| formula | space group | case | experiment | method | remark | result |
|---|---|---|---|---|---|---|
| InVO4 | Cmcm | at 5 GPa | InVO4 (Cmcm) at ambient pressure: volume 13.53 Å³/atom (diffraction) | BLYP | - | cell volume per atom 13.9 Å3/atom |
| CrAl3 | I4/mmm, #139 | +2% uniaxial deformation along [001] | - | DFT (LDA) | not the ground state | electronic DOS in a window of about ±0.2 eV centered on the Fermi energy 0.587 states/eV per atom; near-EF spin polarization 27.63 %; largest local magnetic moment (spin contribution) 1.764 Bohr magnetons; magnetocrystalline anisotropy K per atom (K > 0 for an easy axis) 0.013 meV atom⁻¹; magnetocrystalline anisotropy energy density (positive for an easy axis) 0.147 MJ/m³; element-resolved orbital moment for the most magnetic element 0.004 Bohr magnetons |
| CoSn | Pm-3m, #221 | at the lattice parameters of CoAl | unstrained CoSn (P6/mmm): band gap 0 eV (metallic, no gap) | r2SCAN+SOC | - | calculated band gap 0.00 eV |
| W5TaNi2 | P-4m2, #115 | - | - | r2SCAN+rVV10 | - | electronic DOS in a window of about ±0.2 eV centered on the Fermi energy 1.113 states/eV per atom |
| IrPb | Cmcm, #63 | - | - | DFT-r2SCAN | - | electronic DOS in a window of about ±0.4 eV centered on the Fermi energy 0.533 states/eV per atom; isotropic shear modulus μ (Hill approximation) 51.93 GPa; aggregate Young's modulus Y (VRH) 139.0 GPa; Poisson's ratio (Hill) 0.339; longitudinal wave velocity of the polycrystalline aggregate 3.673 km s⁻¹; transverse acoustic velocity vT in polycrystalline form 1.814 km s⁻¹ |
| Ti2TlN | R3m, #160 | - | - | revTPSS | doubtful: it includes the strain energy of another functional's geometry | E_form -1.00 eV atom⁻¹ |
| CdZn7O8 | P3m1, #156 | - | - | DFT-r2SCAN | - | cell volume per atom 12.4 Å3/atom |
| fcc Ti | - | - | Ti (P63/mmc): Poisson's ratio 0.32 (commercially pure), longitudinal speed of sound 6000 m/s (mean value), transverse speed of sound 3.125 km/s (polycrystal, 295 K); Ti (phase not stated): Debye temperature 420 K (calorimetric, from low-temperature heat capacity) | DFT-PBEsol | - | single-crystal elastic constant C44 59.83 GPa; Poisson's ratio (Hill) 0.350; longitudinal wave velocity of the polycrystalline aggregate 5.875 km s⁻¹; transverse acoustic velocity vT in polycrystalline form 2.820 km s⁻¹; Debye temperature from elastic constants 369.9 K |
| ZrPt2 | Immm | - | - | SOGGA | - | cell volume per atom 16.9 Å3/atom |
| YLuAu2In4 | Amm2, #38 | - | - | SG4 | - | electronic DOS in a window of about ±0.2 eV centered on the Fermi energy 0.414 states/eV per atom |
| LaCeCu2Ge2 | P-6m2, #187 | at the lattice parameters of LaCeCu2Si2 | - | HSE12s | - | net magnetization 0.17 Bohr magnetons per atom |
| ZnCdGe2P3As | P1 | - | - | DFT-PBEsol | - | E_form -0.12 eV atom⁻¹ |
| C4H10Cl2N10Zn | C2/c, #15 | pressure: 16 GPa | - | HISS | - | calculated band gap 6.15 eV |
| LiEuBi | P6_3/mmc, #194 | - | - | MGGAC | - | electronic DOS in a window of about ±0.2 eV centered on the Fermi energy 1.461 states/eV per atom; near-EF spin polarization 99.91 %; largest local magnetic moment (spin contribution) 6.614 Bohr magnetons |
| Cs2BaCdAs2 | I4mm | - | - | DFT-PBEsol | - | energy relative to the ordered P-4m2 structure 16.59 meV atom⁻¹ |
| YScO3 | Pmn2_1, #31 | - | - | GW (G0W0 from r2SCAN) | - | calculated smallest direct gap 3.994 eV |